Calculated properties

tetragonal CoPtNiAl3 (space group P4mm, #99)
functional: MACE-MPA-0 (machine-learned potential)
compression modulus: 187 GPa

tetragonal LiAgAl2Te4 (space group I-42m, #121)
functional: PBEsol
compression modulus: 40 GPa

AlAsO4 (space group Cmmm)
functional: PET-OMat-S+D3(BJ) (machine-learned potential)
compression modulus: 217 GPa
measured: AlAsO4 (low-quartz type, P3121): bulk modulus 36 GPa (single crystal, single-crystal X-ray diffraction in diamond-anvil cell)

Ca2Sn2SbP (space group P4mm)
functional: PET-MAD-S 1.6 (machine-learned potential)
compression modulus: 41 GPa